DFT results

EAM (force field) predicts that B2 AgMg (+3% biaxial strain in the (001) plane) (remark: without LO-TO splitting) has a top optical phonon of 241 cm-1.

r2SCAN+rVV10 gives rhombohedral Co3RuSi4 (R3, #146) a net moment of 0.2 μB/atom.

r²SCAN gives hexagonal BaCuP (P63/mmc, #194) (+0.5% uniaxial strain along [0001]) a density of states within about 0.2 eV of the Fermi level of 0.176 states/eV per atom.

SevenNet-l3i5 (machine-learned potential) predicts that MgZnO2 (P4/mmm) has an energy relative to the C2/m order of 2.761 meV/atom.

GFN1-xTB (tight binding) gives rhombohedral C5PbSi4 (R3m, #160) (+1.2% biaxial strain in the (0001) plane) a hole mass (harmonic mean over directions) of 1.496 m_e, an energy relative to the unstrained cell of 4.683 meV/atom and a mean in-plane stress, positive in tension of 4.964 GPa.

GGA-PBE predicts that fluorite CeO2 (+1% uniaxial strain along [110]) has an energy relative to the unstrained cell of 0.594 meV/atom and a uniaxial stress, positive in tension of 1.497 GPa.

PET-MAD-S 1.6 (machine-learned potential) predicts that SnSiO4 (Cmmm) (+0.5% biaxial strain in the (010) plane) has a volume of 10 Å³/atom.

As measured, unstrained BBe2F2O3Rb (R32) has a volume of 12.53 Å³/atom (293 K, diffraction). GGA-PBEsol gives rhombohedral BBe2F2O3Rb (R32, #155) (-1% uniaxial strain along [0001]) a volume of 12 Å³/atom.